| Compound | Space group | Case | Method | Volume [Å3/atom] | measured |
|---|---|---|---|---|---|
| InTe (indium(II) telluride) | R3m, No. 160 | - | HSE06+D3(BJ) | 34 | InTe (Fm-3m): volume = 29.22 Å³/atom (diffraction) |
| Lu₂C₃N₆ | C2/m, No. 12 | - | rVV10 | 12 | Lu2C3N6 (R32): volume = 15.16 Å³/atom (293 K, diffraction) |
| K₂Na₂Mg₃ZnP₄ | Fmm2, No. 42 | - | PET-MAD-S 1.6 (machine-learned potential) | 23 | - |
| PdNi₅ | Cmmm, No. 65 | - | r2SCAN+rVV10 | 11 | - |
| 6H-carborundum | - | +3% biaxial strain in the (11-20) plane | r2SCAN | 11 | unstrained SiC (6-layer polytype, P63mc): volume = 10.36 Å³/atom (diffraction) |
| Mg2CdZn2O5 | Imm2 | - | r2SCAN | 13 | - |
| PdAu₂Zn | I4̄m2, No. 119 | - | MACE-MPA-0 (machine-learned potential) | 16 | - |
| TiS₃ (titanium trisulphide) | P2₁/m, No. 11 | - | SevenNet-0+D3(BJ) (machine-learned potential) | 17 | volume = 18.12 Å³/atom (293 K, diffraction) |
| Ba₂MgInZn₂Ga₄ | C222, No. 21 | - | HSE06 | 24 | - |
| Ta₃NiPt | Fmm2, No. 42 | - | EAM (force field) | 16 | - |
| L12 TaRh3 | Pm-3m | -1.2% uniaxial strain along [001] | HSE06 | 14 | unstrained TaRh3 (Pm-3m): volume = 14.38 Å³/atom (diffraction) |
| Ti₂CuPd₅ | I4/mmm, No. 139 | - | HSEsol | 14 | - |
| Pt4ZnCuAl2 | Cmmm | - | PBEsol | 14 | - |
| Ga₅PAsSb₃ | R3m, No. 160 | - | HSE06 | 26 | - |
| TlMgBiBr6 | P312 | - | HSE06 | 37 | - |
| fct CoPt | - | +2.4% uniaxial strain along [110] | r2SCAN | 13 | unstrained CoPt (P4/mmm): volume = 13.34 Å³/atom (diffraction) |